Computed values

optB88-vdW predicts that Fe₃PdPtNi in P4mm, #99 (remark: not the ground state) has a total magnetic moment per atom of 1.66 Bohr magnetons per atom.

DFT-PBEsol gives MnSiN₂ in Pna2₁, #33 (+3.6% equibiaxial strain in (001)) an average volume per atom of 10.8 Å^3/atom. Experiment gives unstrained MnSiN2 (Pna21) a volume of 10.83 Å³/atom (diffraction).